Calculated properties

r²SCAN predicts that Li2CaZn2As2 (space group R-3m) has a formation energy of -0.7 eV/atom. r²SCAN predicts that SrGa4 (space group I4/mmm) has a formation energy of -0.5 eV/atom. r²SCAN gives SrAlSi3 (space group I4mm) a net magnetic moment of 0.0 μB/atom. In experiments on LaTaO4 (Cmc21), the volume is 13.72 Å³/atom (diffraction). r²SCAN gives LaTaO4 (space group Cmc21) a volume of 14 Å³/atom.